According to PBE, Li1 Na1 Nb1 O6 Ta1 in C2 has a directionally averaged hole effective mass (harmonic mean) of 1.991 m₀.
At the PET-OMat-S (machine-learned potential) level, Co1 Ni1 Pt1 (0 1 0) in Imm2 (5.4-Å-thick slab) shows a specific surface energy of 2.27 J m⁻².
At the r2SCAN level, a Sc substitutional on Ti in a sheet of TiSe2 (titanium diselenide) (Sc doping level: 8.33%) shows a thickness between the outermost atoms of 3.106 Å, an average bond length at the dopant site (6 nearest neighbors) of 2.668 Å and a ΔA_atom/A_atom of 0.910 %.
According to PBE, ordered Cd0.5Zn0.5Te (11-20) in P3m1 (9.0-Å-thick slab) has a VBM depth below vacuum of 5.41 eV.
At the PBE level, a neutral Ge interstitial in ordered Ge0.125Sn0.875 in P-43m (supercell of 32 atoms) shows a D(E) averaged from about 0.4 eV below to about 0.4 eV above E_F of 0.237 states/eV per atom.
At the PBEsol+D3 level, a neutral Al vacancy defect in AlN (aluminum nitride) (-0.5% biaxial (0001) strain, 36-atom supercell, N-rich conditions) (remark: doubtful: it includes the strain energy of another functional's geometry) shows a formation enthalpy of 6.46 eV.
At the LDA level, ordered Sc0.8In0.2N (1 0 0) in C2/m (18.4-Å-thick slab) (remark: doubtful: it includes the strain energy of another functional's geometry) shows a specific surface energy of 3.47 J m⁻².
At the PET-OMat-S (machine-learned potential) level, Sc2 Si3 Y2 in P-6m2 shows a G_H of 22.40 GPa, a polycrystalline Young's modulus (Hill) of 59.85 GPa, a C11 of 101.4 GPa, a C12 of 59.63 GPa, a C13 of 41.09 GPa and a C33 of 74.34 GPa.
At the B3LYP level, Si2N2O (disilicon dinitride oxide) in Cmc2_1 shows a theoretical maximum gap around the Fermi energy of 6.902 eV and a theoretical HOMO-LUMO energy gap ΔE_HL of 6.902 eV.
Experiment gives bulk HfO2 (phase not stated) a band gap of 5.6 eV. According to PBE, t-hafnium oxide (1 0 0) (7.1-Å-thick slab) has a theoretical E_gap of 3.72 eV.
According to MS2, ordered Si0.5Ge0.5 in Fmmm (remark: doubtful) has a D(E) averaged from about 0.4 eV below to about 0.4 eV above E_F of 0.322 states/eV per atom.
In experiments on LiNb0.25Ta0.75O3 (alloy, R3c), the band gap is 4.18 eV (diffuse reflectance). According to HSE06, Li4Ta3NbO12 in R3 has a theoretical E_gap of 5.09 eV.
Experimentally, bulk SiO2 (P42/mnm) has an optical gap of 8.75 eV (single crystal, 290 K, optical absorption threshold). According to r2SCAN, the (0 0 1) face of moganite (silica) (13.7-Å-thick slab) has a theoretical direct band gap of 2.651 eV.
According to LDA, ordered AlAs0.5P0.5 (11-20) in P3m1 (7.9-Å-thick slab) (remark: doubtful: it includes the strain energy of another functional's geometry) has a specific surface energy of 0.89 J m⁻².
According to LDA, Mo2 Nb1 Se8 W1 in Pmm2 has an E_f of -0.70 eV atom⁻¹.
At the PBE level, the (11-20) surface of Zr2Co2PSb in R3m (6.3 Å film) shows an E_vac − E_F of 3.87 eV.
According to r2SCAN, a neutral Si vacancy (site 3 of 4) in PtPd2NiSi4 in Pm (32-atom cell, from the pure elements) has a formation enthalpy of 1.06 eV.
According to HSEsol, a sheet of Ag1 Cu1 I2 in P2_1/m (1-layer slab) has a VBM depth below vacuum of 5.99 eV.
According to PBEsol, the (0 0 1) face of CdO (cadmium oxide) in Fm-3m (4.7-Å-thick slab) has an E_vac − E_F of 4.97 eV.
At the PBE level, Al2 As3 Ga1 (1 0 0) in I-4m2 (6.1-Å-thick slab) shows a theoretical E_gap of 0.35 eV.
According to PBE, Co2 Cr3 Fe1 O8 in R-3m (remark: not the ground state) has a density ρ of 5.257 g/cc, a mean distance to the closest neighbouring atom of 1.972 Å, a cell parameter a of 5.929 Å, a c-axis lattice parameter of 14.24 Å, a Fe–neighbour distance averaged over the 6 closest atoms of 1.967 Å and a Cr–neighbour distance averaged over the 6 closest atoms of 2.003 Å.
According to LDA, a sheet of As4 I4 Ir3 Rh1 has a theoretical E_gap of 0.00 eV.
At the PW91 level, a Zn substitutional on In (site 1 of 3) in Al1 Ga2 In3 N6 in P3m1 (Zn doping level: 16.7%) (remark: doubtful) shows a net μ_spin per cell of 0.205 Bohr magnetons and a largest atomic spin magnetic moment of 0.188 Bohr magnetons.
At the PBEsol level, a Cd substitutional on Ga (site 1 of 2) in ordered Ga0.25Al0.75N in Cm (sublattice concentration 1/4) shows a net μ_spin per cell of 0.998 Bohr magnetons and a largest atomic spin magnetic moment of 0.180 Bohr magnetons.
According to PBEsol, Ag1 Li1 (10-10) in P6_3/mmc (10.2-Å-thick slab) has a D(E) averaged from about 0.2 eV below to about 0.2 eV above E_F of 0.362 states/eV per atom.
Experiment gives ZnO (P63mc) an ionisation energy of 7.7 eV (hole-blocking layer, quoted as HOMO level). According to WC, body-centered tetragonal zinc oxide (1 0 0) (11.1-Å-thick slab) has a VBM depth below vacuum of 5.74 eV.
At the PET-OMat-S (machine-learned potential) level, Nb1 Se4 W1 in Cm (remark: doubtful: it includes the strain energy of another functional's geometry) shows an E_f of -0.68 eV atom⁻¹.
At the PBE level, Pb substituting for Tl in Li3TlTe3 in Pm-3m (1 in 8) shows a cell parameter a of 6.032 Å, an average bond length at the dopant site (6 nearest neighbors) of 3.038 Å and a change in average atomic volume of 0.427 %.
At the r²SCAN+SOC level, the (100) surface of Ni4GeSi in Pmn21 (5.6 Å film) shows a D(E) averaged from about 0.2 eV below to about 0.2 eV above E_F of 0.609 states/eV per atom.
At the PBE level, Mo1 N4 Ta1 W2 (11-20) in P3m1 (4.3-Å-thick slab) shows a mean distance to the closest neighbouring atom of 2.078 Å, a film thickness measured between the outermost atomic centers of 2.804 Å and a min. internuclear distance of 2.031 Å.
According to PBE, B2 Na4 O5 in C2/c has an E_f of -2.10 eV atom⁻¹.
At the rev-vdW-DF2 level, a neutral Mo vacancy defect in Mo1 Se4 Ta1 in P-6m2 (supercell of 24 atoms) shows an average outward movement of the atoms coordinating the defect site of -0.004 Å and a greatest distance moved by any host atom of 0.027 Å.